Simulation summary

| crystal | space group | case | method | remark | result | experiment |
|---|---|---|---|---|---|---|
| Cl3CsIIn2Tl | Pm | - | PBEsol | doubtful | lattice constant a 7.701 Å | - |
| As2LaNi | P4/nmm | - | r²SCAN | - | lattice constant a 4.015 Å; unit cell dimension c 10.16 Å; crystal density 7.050 g/cm³; avg. NN distance r_NN 2.680 Å; min. La–1NN distance 3.157 Å; d_max from La to its first coordination shell 3.307 Å | - |
| CTe2 | P4_2/mnm | at 1 gigapascals | HSE06+D3 | - | lattice constant a 6.715 Å; unit cell dimension c 4.517 Å; crystal density 4.357 g/cm³; avg. NN distance r_NN 1.895 Å; min. Te–1NN distance 1.895 Å; d_max from Te to its first coordination shell 1.895 Å | - |
| Bi4InSe7 | P-3m1 | under biaxial strain of -1% in the (0001) plane | r2SCAN+D3(BJ) | - | lattice constant a 4.107 Å; unit cell dimension c 23.09 Å; crystal density 7.401 g/cm³; avg. NN distance r_NN 2.872 Å; min. Bi–1NN distance 2.838 Å; d_max from Bi to its first coordination shell 3.103 Å | - |
| Ta2O5 | C2/m | +1.6% uniaxial strain along [001] | HSE06 | - | lattice constant a 8.674 Å; cell length b 6.644 Å; unit cell dimension c 5.983 Å; crystal density 5.755 g/cm³; avg. NN distance r_NN 1.872 Å; min. Ta–1NN distance 1.850 Å | unstrained Ta2O5 (β (orthorhombic)): density = 8.18 g/cm³ (296 K) |
| Kr | Im-3m | - | HSE06+D3 | - | lattice constant a 4.864 Å; crystal density 2.418 g/cm³; avg. NN distance r_NN 4.213 Å | Kr (solid, Fm-3m): density = 3.09 g/cm³ (solid, cryogenic) |
| HfGeO4 | Cmmm | -1.2% biaxial strain in the (100) plane | HSE06 | - | lattice constant a 6.513 Å; cell length b 6.535 Å; unit cell dimension c 3.003 Å; crystal density 8.188 g/cm³; avg. NN distance r_NN 1.922 Å; min. O–1NN distance 1.885 Å | - |
| N2STe2Y4 | C2/m | uniaxially strained by +0.8% along [001] | HSE06 | - | lattice constant a 13.88 Å; cell length b 4.003 Å; unit cell dimension c 10.47 Å; crystal density 5.130 g/cm³; avg. NN distance r_NN 2.431 Å; min. Y–1NN distance 2.132 Å | - |
| Al6Ni5Pt | Cmmm | - | r²SCAN | - | lattice constant a 4.104 Å; cell length b 12.32 Å; unit cell dimension c 5.797 Å; crystal density 7.373 g/cm³; avg. NN distance r_NN 2.475 Å | - |
| ordered Hf0.25Zr0.75N | C2/m | uniaxially strained by -0.75% along [100] | r²SCAN | - | lattice constant a 10.64 Å; cell length b 3.235 Å; unit cell dimension c 5.611 Å; crystal density 8.872 g/cm³; avg. NN distance r_NN 2.254 Å; min. N–1NN distance 2.233 Å | - |
| C6H18SSi2 | C2/c | at 4 gigapascals | HSE06+D3 | - | lattice constant a 17.49 Å; cell length b 5.138 Å; unit cell dimension c 10.71 Å; crystal density 1.379 g/cm³; avg. NN distance r_NN 1.182 Å; min. H–1NN distance 1.085 Å | - |
| C8H16N2O8S2 | P-1 | at 3 gigapascals | HSE06+D3 | - | lattice constant a 5.124 Å; cell length b 6.214 Å; unit cell dimension c 9.942 Å; crystal density 1.881 g/cm³; avg. NN distance r_NN 1.140 Å; min. H–1NN distance 1.023 Å | C8H16N2O8S2 (P-1): a = 5.254, b = 6.59, c = 10.342 Å (single crystal, 125 K, single-crystal X-ray diffraction, on the paper's own axes) |
| AgAu3CuSn3 | P3m1 | - | r²SCAN | - | lattice constant a 4.228 Å; unit cell dimension c 10.96 Å; crystal density 10.95 g/cm³; avg. NN distance r_NN 2.721 Å; min. Ag–1NN distance 2.805 Å; d_max from Ag to its first coordination shell 2.814 Å | - |
| In3S4SbTe2 | Cm | uniaxially strained by -0.8% along [001] | HSE06 | - | lattice constant a 13.15 Å; cell length b 7.625 Å; unit cell dimension c 8.209 Å; crystal density 4.271 g/cm³; avg. NN distance r_NN 2.535 Å; min. Te–1NN distance 2.723 Å | - |
| GaSCl | Amm2 | +0.75% biaxial strain in the (001) plane | HSE06+D3 | - | lattice constant a 3.612 Å; cell length b 7.168 Å; unit cell dimension c 6.602 Å; crystal density 2.667 g/cm³; avg. NN distance r_NN 2.145 Å; min. Cl–1NN distance 2.123 Å | - |
| Sn6Se5Te | C2/m | at 2 GPa | r²SCAN | - | lattice constant a 18.52 Å; cell length b 4.249 Å; unit cell dimension c 8.490 Å; crystal density 6.307 g/cm³; avg. NN distance r_NN 2.960 Å; mean bond length between the Sn site and its 6 nearest neighbours 3.004 Å | - |
| Ag2BaCuIn | I4mm | uniaxially strained by -3% along [001] | r²SCAN | - | lattice constant a 5.005 Å; unit cell dimension c 9.637 Å; crystal density 7.311 g/cm³; avg. NN distance r_NN 2.784 Å; min. Cu–1NN distance 2.601 Å; d_max from Cu to its first coordination shell 2.666 Å | - |
| As2O8PbTi | C2/m | under biaxial strain of +3% in the (010) plane | HSE06 | - | lattice constant a 8.617 Å; cell length b 5.387 Å; unit cell dimension c 7.725 Å; crystal density 4.939 g/cm³; avg. NN distance r_NN 1.780 Å; min. O–1NN distance 1.662 Å | - |
| layered LiCrO2 | R-3m | - | PBEsol | not the ground state | lattice constant a 2.913 Å; unit cell dimension c 14.18 Å; crystal density 4.348 g/cm³; avg. NN distance r_NN 2.023 Å; min. Li–1NN distance 2.127 Å; d_max from Li to its first coordination shell 2.127 Å | a = 2.899, c = 14.418 Å (powder XRD) |
| Pt4S | P-42_1c | at 2.5 gigapascals | r²SCAN | - | lattice constant a 5.172 Å; unit cell dimension c 5.656 Å; crystal density 17.84 g/cm³; avg. NN distance r_NN 2.332 Å; min. S–1NN distance 2.332 Å; d_max from S to its first coordination shell 2.581 Å | - |
| C2Nb2SiTa2 | R3m | under biaxial strain of -1.2% in the (0001) plane | r²SCAN | - | lattice constant a 3.078 Å; unit cell dimension c 35.51 Å; crystal density 10.26 g/cm³; avg. NN distance r_NN 2.259 Å; min. C–1NN distance 2.166 Å; d_max from C to its first coordination shell 2.181 Å | - |
| C40 MoSi2 | - | - | HSE06 | - | lattice constant a 4.572 Å; unit cell dimension c 6.547 Å; crystal density 6.395 g/cm³; avg. NN distance r_NN 2.544 Å; min. Mo–1NN distance 2.556 Å; d_max from Mo to its first coordination shell 2.663 Å | a = 4.613 Å (C40), density = 6.32 g/cm³ (β, CrSi2 type) |
| CNNb2Ta2 | P3m1 | - | r²SCAN | - | lattice constant a 3.120 Å; unit cell dimension c 9.790 Å; crystal density 11.55 g/cm³; avg. NN distance r_NN 2.180 Å | - |
| ordered BiSe1.75S0.25 | Cm | - | r2SCAN+D3(BJ) | - | lattice constant a 16.68 Å; cell length b 4.143 Å; unit cell dimension c 12.01 Å; crystal density 7.174 g/cm³; avg. NN distance r_NN 2.585 Å; conventional-cell β 127.5 deg | - |